## monoclinic Ga4Al2N5P (space group Cm), at 2 GPa
HSE results
calculated electronic band gap: 1.07 eV

## α-cristobalite GeO2 (space group P41212), -2% uniaxial strain along [100]
DD-RSH-CAM results
calculated smallest direct gap: 8.248 eV
experiment: unstrained GeO2 (rutile, P42/mnm): band gap = 4.6 eV (single crystal, spectroscopic ellipsometry)

## trigonal MgMnTeO6 (space group P312), at 4 GPa
LDA results
remark: not the ground state
hole effective mass (harmonic mean over directions): 2.830 m_0
largest single-site spin moment (m_max): 2.554 Bohr magnetons

## rhombohedral CdPb4S4Se (space group R3m), +0.75% uniaxial strain along [11-20]
SevenNet-0 (machine-learned potential) results
strain energy per atom: 0.177 meV per atom
uniaxial stress (tension positive): 0.291 GPa

## rhombohedral CsHgN3O6 (space group R3), -4.5% biaxial strain in the (0001) plane
HSEsol results
calculated electronic band gap: 2.59 eV

## trigonal Hg3STe2 (space group P3m1)
Stillinger-Weber (force field) results
remark: without LO-TO splitting
maximum zone-center phonon frequency (no LO-TO splitting): 320 cm^-1

## cubic ScMn2 (space group Fd-3m)
HISS results
remark: doubtful
bulk modulus B: 32 GPa

## tetragonal TaRu2Al5 (space group I4/mmm), at 6 GPa
optB86b-vdW results
electronic density of states near the Fermi level (within about 0.2 eV): 0.640 states/eV per atom

## monoclinic TaNb3N4 (space group Cm)
r²SCAN results
electronic density of states near the Fermi level (within about 0.4 eV): 0.191 states/eV per atom
relative energy vs. Pmm2 ordering: -0.308 meV per atom

## orthorhombic Zr6MnAu (space group Fmmm)
GGA-PBEsol results
electronic density of states near the Fermi level (within about 0.4 eV): 1.099 states/eV per atom

## orthorhombic MgCdSe2 (space group Amm2), +0.5% biaxial strain in the (100) plane
SOGGA results
threshold energy for strong absorption (10 per micrometer): 2.828 eV
reflectivity at 589 nm: 21.67 %
refractive index at a wavelength of 589 nm: 2.725
extinction coefficient at 589 nm: 0.201
refractive index at a wavelength of 193 nm: 2.362
extinction coefficient at 193 nm: 2.006

## trigonal Ge6SiC (space group P3m1), -1.2% biaxial strain in the (0001) plane
GGA-PBEsol results
volume per atom: 19.3 Å^3/atom